trigonal InGaAlN3 (P3m1, No. 156) (under 10 GPa pressure) was studied in PBEsol, where its volume equals 12 Å³/atom. rhombohedral MgHgSeTe (R3m, No. 160) was studied in r2SCAN (remark: doubtful: two programs disagree under PBEsol), where its mean lattice thermal conductivity at 300 K equals 2.048 W/(m K), its lattice thermal conductivity across the c axis at 300 K equals 2.401 W/(m K) and its mean lattice thermal conductivity at 300 K with a single isotope of each element equals 2.079 W/(m K). Within rev-vdW-DF2, monoclinic YAgTe2 (P2/m, No. 10) (remark: doubtful: it includes the strain energy of another functional's geometry) is found to have an energy of formation of -0.9 eV/atom. cubic CaAg5 (F-43m, No. 216) was studied in r2SCAN, where its energy of formation equals -0.2 eV/atom. monoclinic Al4PtNi (P2/m, No. 10) was studied in PBEsol+DMFT, where its largest lasting moment of a d shell in the paramagnet equals 0.065 μB, its largest instantaneous moment of a d shell equals 0.953 μB and its mass enhancement of the quasiparticles equals 1.086. cubic MoNi3 (Pm-3n, No. 223) was studied in LAK (remark: doubtful: it includes the strain energy of another functional's geometry), where its energy of formation equals 0.1 eV/atom. Within HSE06, tetragonal Sc3Ni2Zn (P4/mmm, No. 123) (remark: without LO-TO splitting) is found to have a top optical phonon of 289 cm-1. Within rev-vdW-DF2, CS2 (Cmce) is found to have a lowest optical phonon at the zone centre (negative if imaginary) of 37.75 cm⁻¹. Within EAM (force field), cubic TiTaWAl (F-43m, No. 216) is found to have a longitudinal speed of sound in a polycrystal of 4.575 km/s, a transverse speed of sound in a polycrystal of 2.115 km/s and an elastic Debye temperature of 272.0 K. Within HSE06, trigonal NbMoN (P31m, No. 157) is found to have a density of states within about 0.2 eV of the Fermi level of 0.427 states/eV per atom. V3Cu2 (I4/mmm) (at 3 GPa) was studied in PBEsol, where its density of states within about 0.2 eV of the Fermi level equals 0.721 states/eV per atom. Within PBEsol, cubic Ag3NbS4 (P-43m, No. 215) (remark: without LO-TO splitting) is found to have a top optical phonon of 387 cm-1. TiNiSi2 (P4/nmm) was studied in PET-OMat-S (machine-learned potential), where its shear modulus (Hill average) equals 93.55 GPa, its Young's modulus (Hill average) equals 228.4 GPa, its elastic constant C11 equals 241.4 GPa, its elastic constant C12 equals 116.1 GPa, its elastic constant C13 equals 79.17 GPa and its elastic constant C33 equals 205.5 GPa. tetragonal Pb4SSe2Te (P4/mmm, No. 123) (biaxially strained by +0.5% in the (001) plane) was studied in PBEsol, where its lowest optical phonon at the zone centre (negative if imaginary) equals -52.30 cm⁻¹. O (P3221) was studied in r2SCAN+D3(BJ), where its lowest optical phonon at the zone centre (negative if imaginary) equals 25.34 cm⁻¹. Within r2SCAN+D3(BJ), Ta4NbW (C2/m) (-1.6% biaxial strain in the (010) plane) is found to have a volume of 17 Å³/atom. Within HSE06, tetragonal zircon BiVO4 (I41/amd) (+0.75% biaxial strain in the (001) plane) is found to have a calculated band gap of 4.0 eV. Within HSE06, Mg2Sc2MoWO8 (C2/m) (remark: not the ground state; doubtful: the cell and its end members may not have kept one structure) is found to have an energy of mixing from MgScMoO4 and MgScWO4 in the Imma structure of -132.1 meV/atom. Within PET-MAD-S 1.6 (machine-learned potential), monoclinic Tl2Ga2S2TeSe (Pm, No. 6) is found to have a shear modulus (Hill average) of 14.47 GPa, a Young's modulus (Hill average) of 35.15 GPa, a Poisson's ratio (Hill average) of 0.214, a longitudinal speed of sound in a polycrystal of 2.504 km/s, a transverse speed of sound in a polycrystal of 1.510 km/s and an elastic Debye temperature of 166.2 K. Within MS0, orthorhombic NaMgLa2 (Pmm2, No. 25) is found to have a calculated band gap of 0.0 eV. Within HSE12, hexagonal zirconium monoxide (+1.6% uniaxial deformation along [1-100]) is found to have a volume of 13 Å³/atom. As measured, unstrained ZrO (Fm-3m) has a volume of 12.33 Å³/atom (diffraction). rhombohedral GeBiSe3 (R-3, No. 148) was studied in rVV10 (remark: without LO-TO splitting), where its top optical phonon equals 293 cm-1. TiAl3-type VPt3 was studied in r2SCAN+SOC, where its density of states within about 0.2 eV of the Fermi level equals 0.781 states/eV per atom, its largest spin moment on one atom equals 1.288 μB and its largest orbital moment on one atom, in size equals 0.058 μB. In experiments on VPt3 (phase not stated), the ordered moment is 1 μB (for V, 1.7 K, atomically ordered). Within r2SCAN+D3(BJ), BI3 (P63/m) (at 4 GPa) is found to have a lowest optical phonon at the zone centre (negative if imaginary) of 46.65 cm⁻¹. Within HSE06, cubic AgSeF6 (Fm-3m, No. 225) is found to have a Poisson's ratio (Hill average) of 0.370. orthorhombic Ca2PdSi (Amm2, No. 38) was studied in r2SCAN, where its density equals 3.590 g/cm³, its mean distance to the nearest neighbour equals 2.687 Å, its lattice constant a equals 4.362 Å, its lattice constant b equals 4.570 Å, its lattice constant c equals 9.959 Å and its mean distance from the Pd site to its 2 nearest neighbours equals 2.384 Å. TiPt2S3Se3 (P3m1) was studied in TM (remark: doubtful: it includes the strain energy of another functional's geometry), where its energy of formation equals -0.7 eV/atom. Within MACE-MPA-0 (machine-learned potential), trigonal LiLaAg2P2 (P-3m1, No. 164) is found to have an elastic constant C44 of 32.61 GPa, a Poisson's ratio (Hill average) of 0.315, a longitudinal speed of sound in a polycrystal of 4.403 km/s, a transverse speed of sound in a polycrystal of 2.290 km/s and an elastic Debye temperature of 286.2 K. Within r2SCAN, orthorhombic ZrRhPtAu (Pmmm, No. 47) is found to have a lattice constant a of 3.845 Å, a lattice constant b of 4.056 Å, a lattice constant c of 4.200 Å, a density of 14.86 g/cm³ and a mean distance to the nearest neighbour of 2.794 Å. tetragonal In2GaAl2P5 (I-4m2, No. 119) was studied in LDA (remark: doubtful: it includes the strain energy of another functional's geometry), where its energy of formation equals -0.4 eV/atom. Within r2SCAN+rVV10, tetragonal LaNiAs (I41md, No. 109) (at the lattice parameters of LaPtAs) is found to have a density of states within about 0.2 eV of the Fermi level of 0.496 states/eV per atom. Within r2SCAN, Cd4HgSe5 (R3m) (at 2 GPa) is found to have a lowest optical phonon at the zone centre (negative if imaginary) of 16.72 cm⁻¹.